Simulation summary

When PtCoSi2 (P2_1, no. 4) is calculated with DFT-PBEsol, the volume is 12.4 Å³ per atom.
We ran PET-OMat-S (machine-learned potential) on Bh-ordered PtCo and found that its volume is 13.6 Å³ per atom. Experimentally, PtCo (P4/mmm) has a volume of 13.34 Å³/atom (diffraction).
We ran EAM (force field) on body-centered cubic tantalum and found that its volume is 18.0 Å³ per atom. In the lab, it shows a volume of 18.01 Å³/atom (diffraction).
When Ga3InTe4 (I-42m, no. 121) is calculated with MACE-MPA-0 (machine-learned potential), the volume is 30.0 Å³ per atom.
When AlGaNP (P3m1, no. 156) is calculated with DFT-PBE, the volume is 15.9 Å³ per atom.
We ran rev-vdW-DF2 on MnP2SnS6 (C2, no. 5) and found that its volume is 22.4 Å³ per atom.
We ran DFT-r2SCAN on SC16 gallium arsenide (Pa-3, no. 205) and found that its volume is 21.1 Å³ per atom. In the lab, GaAs (F-43m) shows a volume of 22.59 Å³/atom (diffraction).
We ran DFT-r2SCAN on SnTi2Sr2BaO9 (P3m1, no. 156) and found that its volume is 12.7 Å³ per atom.
When GaSc4YN6 (C2, no. 5) is calculated with DFT-r2SCAN, the volume is 11.7 Å³ per atom.
We ran DFT-PBEsol on InTlAg2I4 (I422, no. 97) and found that its volume is 31.6 Å³ per atom.
We ran DFT-r2SCAN on Ta3Hf2C5 (Immm, no. 71) and found that its volume is 11.6 Å³ per atom.
We ran DFT-PBEsol on Be2MgP2 (P-3m1, no. 164) and found that its volume is 14.1 Å³ per atom.
We ran DFT-PBEsol on orthorhombic nickel germanide (Pnma, no. 62) and found that its volume is 13.1 Å³ per atom. When it is measured, the volume is 13.40 Å³/atom (diffraction).
We ran Stillinger-Weber (force field) on Cd4HgS5 (R3m) and found that its volume is 24.9 Å³ per atom.
When silver indium telluride (R3m, no. 160) is calculated with SevenNet-0 (machine-learned potential) (remark: doubtful: it relaxed to a cell whose proportions differ from the given one's by over 8%), the volume is 30.6 Å³ per atom. Measurements on AgInTe2 (I-42d) find a volume of 33.02 Å³/atom (diffraction).
When magnesium aluminate spinel is calculated with MACE-MPA-0 (machine-learned potential), the volume is 9.7 Å³ per atom. Measurements on MgAl2O4 (Fd-3m) find a volume of 9.87 Å³/atom (diffraction).
We ran DFT-r2SCAN on Cd4Se2STe (Pmm2, no. 25) and found that its volume is 29.4 Å³ per atom.
We ran rVV10 on SnVS4 (C2/m, no. 12) and found that its volume is 20.9 Å³ per atom.
We ran DFT-PBEsol on Sr2BaO3 (P-3m1, no. 164) and found that its volume is 18.2 Å³ per atom.
When Ga3Al3In2N2As6 (C2, no. 5) is calculated with PET-OMAD-S (machine-learned potential), the volume is 20.6 Å³ per atom.
When Ru4HfSrSi4 (C2/m, no. 12) is calculated with PET-MAD-S 1.6 (machine-learned potential), the volume is 16.3 Å³ per atom.
When Hg5SSe2Te2 (R3m) is calculated with PET-OMAD-S+D3(BJ) (machine-learned potential), the volume is 29.3 Å³ per atom.
We ran DFT-PBEsol on GaNbC2 (P-3m1, no. 164) and found that its volume is 12.8 Å³ per atom.
We ran PET-MAD-S 1.6 (machine-learned potential) on Ga4P3As (Amm2) and found that its volume is 20.8 Å³ per atom.